Simulation summary

According to GGA-PBE, hexagonal close-packed cadmium has a V/N of 23.0 Å3/atom. When it is measured, the volume is 21.59 Å³/atom (diffraction).